{"compound": "lead(II) metasilicate", "space_group": "Pm-3m, cubic", "system": "+0.8% (111) biaxial strain", "method": "DFT-PBE", "direction-averaged hole mass mh (harmonic mean) [m₀]": 0.508, "elastic strain energy [meV atom⁻¹]": 1.871, "average in-plane stress (tensile positive) [GPa]": 3.920}
{"compound": "S2Se2SiSn", "system": "two-dimensional (2D) nanosheet, strained +1.2% along both in-plane axes", "method": "DFT-PBEsol", "remark": "doubtful", "ionisation energy [eV]": 5.80}
{"compound": "SrCaTi2O6", "space_group": "I-42m", "system": "at 4 GPa", "method": "PET-MAD-S 1.6+D3(BJ) (machine-learned potential)", "mean atomic volume [Å^3/atom]": 11.2}
{"compound": "AlO6Pr2Ti", "space_group": "R-3, rhombohedral", "system": "-1% axial strain in the [0001] direction", "method": "DFT-PBE", "total magnetic moment per atom [μ_B/atom]": 0.50}
{"compound": "ReS3TeW", "system": "two-dimensional (2D) nanosheet", "method": "DFT-PBEsol", "remark": "doubtful", "E_vac − EF [eV]": 4.38}
{"compound": "ZrSiO4", "space_group": "Pmc21", "lab value": "ZrSiO4 (I41/amd): formation enthalpy -2024 kJ/mol, or -3.496 eV/atom (298 K, NIST-JANAF thermochemical tables)", "method": "WC", "remark": "doubtful: it includes the strain energy of another functional's geometry", "E_f [eV atom⁻¹]": -3.02}
{"compound": "lead(II) zirconate", "space_group": "P4mm, tetragonal", "system": "+1.5% (001) biaxial strain", "method": "DFT-PBEsol", "calculated energy band gap [eV]": 2.12}
{"compound": "Cu7InO4", "space_group": "C2/m, monoclinic", "system": "-3% (100) biaxial strain", "method": "MACE-MPA-0 (machine-learned potential)", "elastic strain energy [meV atom⁻¹]": 2.718, "average in-plane stress (tensile positive) [GPa]": -0.883}
{"compound": "CoRh", "space_group": "P3m1, trigonal", "method": "DFT-PBE", "mean atomic volume [Å^3/atom]": 12.8}
{"compound": "ScInAl2N4", "space_group": "P3m1", "system": "at 4.5 GPa", "method": "DFT-PBEsol", "total (electronic + ionic) dielectric constant": 11.0}
{"compound": "HfMo2Si8Ti", "space_group": "Pm, monoclinic", "system": "-0.8% (100) biaxial strain", "method": "SevenNet-l3i5 (machine-learned potential)", "mean atomic volume [Å^3/atom]": 14.5}
{"compound": "CdHgS4Zn2", "space_group": "P3m1, trigonal", "method": "Stillinger-Weber (force field)", "minimum optical phonon frequency ω_min at the Γ point (imaginary modes negative) [cm⁻¹]": 45.48}
{"compound": "hafnium(IV) selenide", "system": "two-dimensional (2D) nanosheet", "method": "PW91", "direction-averaged hole mass mh (harmonic mean) [m₀]": 0.183}
{"compound": "BiCa5O10V2", "space_group": "P1, triclinic", "method": "DFT (r2SCAN)", "total magnetic moment per atom [μ_B/atom]": 0.17}
{"compound": "cotunnite strontium difluoride", "system": "sheared by +2.4% between the [001] and [010] axes", "method": "PBE0@PBE", "calculated energy band gap [eV]": 9.89}
{"compound": "SnGeSe4", "system": "sheet, on the lattice of SnGeS4", "method": "DFT-PBE", "E_vac − EF [eV]": 5.13}
{"compound": "NbSiO4", "space_group": "Cmmm", "method": "AM05", "electronic density of states near the Fermi level (within about 0.2 eV) [states/eV per atom]": 0.205}
{"compound": "manganese bismuthide", "space_group": "P6_3/mmc, hexagonal", "system": "-2.25% (11-20) biaxial strain", "method": "PET-OMat-S (machine-learned potential)", "elastic strain energy [meV atom⁻¹]": 7.483, "average in-plane stress (tensile positive) [GPa]": -2.370}
{"compound": "BaCrSb2", "space_group": "I4/mmm, tetragonal", "system": "-0.75% axial strain in the [001] direction", "method": "DFT-PBEsol", "electronic density of states near the Fermi level (within about 0.2 eV) [states/eV per atom]": 0.746, "largest single-site spin moment (m_max) [μ_B]": 3.004, "elastic strain energy [meV atom⁻¹]": 0.246, "uniaxial stress (tension positive) [GPa]": -0.294}
{"compound": "Te8WZr", "space_group": "P422, tetragonal", "system": "+2.4% axial strain in the [110] direction", "method": "DFT-PBEsol", "unit cell dimension a [angstrom]": 6.537, "c-axis length [angstrom]": 6.856, "ρ_calc [g/cm3]": 7.348, "mean distance to the closest neighbouring atom [angstrom]": 2.843, "minimum distance from W to its nearest neighbors [angstrom]": 2.830, "longest W bond length in the first coordination shell [angstrom]": 2.834}
{"compound": "In4PSb3", "space_group": "P-4m2", "method": "DFT (r2SCAN)", "remark": "without LO-TO splitting", "highest optical phonon frequency at Γ [cm⁻¹]": 275}
{"compound": "AlAsPSb", "space_group": "Pmm2, orthorhombic", "method": "DFT-PBEsol", "mean atomic volume [Å^3/atom]": 21.2}
{"compound": "ordered Mg0.5Zn0.5O", "space_group": "P-4m2, tetragonal", "system": "sheared by +1.8% between the [110] and [001] axes", "method": "DFT-PBEsol", "elastic strain energy [meV atom⁻¹]": 0.803, "shear stress [GPa]": 1.271}
{"compound": "magnesium metavanadate", "space_group": "C2/m, monoclinic", "method": "PET-OMat-S (machine-learned potential)", "mean atomic volume [Å^3/atom]": 14.0}